First-principles data

* K3MnInCl6 in #166: r2SCAN+U+rVV10 E_f -1.78 eV per atom
* VNBr2 in #44: r2SCAN+rVV10 E_f -0.65 eV per atom
* InP3 (indium triphosphide) in #166: r2SCAN meta-GGA E_f -0.14 eV per atom
* Tm2TeO6 in #150: r2SCAN+rVV10 E_f -2.91 eV per atom
* Cu2CoO4 in #2: r2SCAN meta-GGA E_f -0.90 eV per atom
* CeCdF6 in #11: r2SCAN meta-GGA E_f -3.43 eV per atom
* Na2Fe3O5 in P-3m1: PBE+U E_f -1.64 eV per atom
* YMn4B4 in #137: r2SCAN meta-GGA E_f -0.31 eV per atom
* L10 FeNi: r2SCAN meta-GGA E_f -0.10 eV per atom
* Li5AsTe in #166: r2SCAN+rVV10 E_f -0.96 eV per atom
* LaRhGe2 in #63: r2SCAN meta-GGA E_f -0.93 eV per atom
* B2 cesium bromide: HSEsol E_f -1.93 eV per atom [experiment: formation enthalpy = -405.8 kJ/mol, or -2.103 eV/atom (298.15 K, evaluated thermochemical data)]
* Mg2CdP2 in P-3m1: r2SCAN+rVV10 E_f -0.51 eV per atom
* Ca2Pt3Ga in #166: rev-vdW-DF2 E_f -0.99 eV per atom
* VSI in #11: r2SCAN+rVV10 E_f -0.98 eV per atom
* Ce2N in R-3m: r2SCAN meta-GGA E_f -1.02 eV per atom